{"formula": "ilmenite cadmium metastannate", "case": "uniaxial strain ∥ [11̄00]: +2.4%, transverse dimensions constant", "xc": "GW (G0W0@HSE06)", "theoretical smallest direct gap [eV]": 2.983, "experiment": "unstrained CdSnO3 (ilmenite, R-3): band gap = 3.07 eV"}
{"formula": "SbPSe", "sg": "P4/nmm, tetragonal", "xc": "DFT-r2SCAN", "electronic density of states near the Fermi level (within about 0.2 eV) [states/eV per atom]": 0.452}
{"formula": "Al₃Pd₂Y", "sg": "P6/mmm, hexagonal", "xc": "DFT-HSE06", "theoretical E_gap [eV]": 0.00}
{"formula": "Fe2MnNi4", "sg": "Imm2", "xc": "DFT-r2SCAN", "remark": "doubtful: it relaxed to a cell whose proportions differ from the given one's by over 8%", "atomic volume [Å³ per atom]": 11.4}
{"formula": "Ti₂YN₃", "sg": "I4/mmm, tetragonal", "case": "(001) plane strained biaxially by +2%", "xc": "TM", "atomic volume [Å³ per atom]": 11.6}
{"formula": "TaHfTeSSe₂", "sg": "Pm, monoclinic", "case": "(001) plane strained biaxially by +1.2%", "xc": "r2SCAN+rVV10", "electronic density of states near the Fermi level (within about 0.4 eV) [states/eV per atom]": 0.449, "strain-induced change in total energy [meV/atom]": 3.303, "mean in-plane normal stress in the tension-positive convention [GPa]": 1.740}
{"formula": "Ga₄C₃", "sg": "R3̄m, rhombohedral", "xc": "SOGGA", "atomic volume [Å³ per atom]": 12.1}
{"formula": "Mn₂SeTe", "sg": "Pmmn, orthorhombic", "case": "(001) plane strained biaxially by +3%", "xc": "DFT-PBEsol", "remark": "not the ground state", "electronic density of states near the Fermi level (within about 0.2 eV) [states/eV per atom]": 0.640, "spin polarization P close to the Fermi level [%]": -25.68, "largest single-site spin moment (m_max) [μB]": 3.908, "strain-induced change in total energy [meV/atom]": 10.61, "mean in-plane normal stress in the tension-positive convention [GPa]": 3.007}
{"formula": "Al₂LaSi₂", "sg": "P3̄m1, trigonal", "xc": "MS2", "electronic density of states near the Fermi level (within about 0.2 eV) [states/eV per atom]": 0.384}
{"formula": "Al₂FeV₃C₂", "sg": "P3m1, trigonal", "case": "(0001) in-plane biaxial strain of +2%, no out-of-plane cell relaxation", "xc": "DFT-r2SCAN", "average nearest-neighbor distance [Å]": 2.184, "shortest C–neighbor distance in the first coordination shell [Å]": 1.995, "longest C–neighbour distance in the first coordination sphere [Å]": 2.032}
{"formula": "orthorhombic LaInO3", "sg": "Pnma", "case": "-1.2% biaxial strain in the (001) plane", "xc": "PET-OMAD-S (machine-learned potential)", "atomic volume [Å³ per atom]": 14.0, "experiment": "unstrained LaInO3 (Pnma): volume = 13.97 Å³/atom (295 K, diffraction)"}
{"formula": "Al₂Co₂Ir₂CuHf", "sg": "P4̄m2, tetragonal", "xc": "DFT-PBEsol", "theoretical E_gap [eV]": 0.00}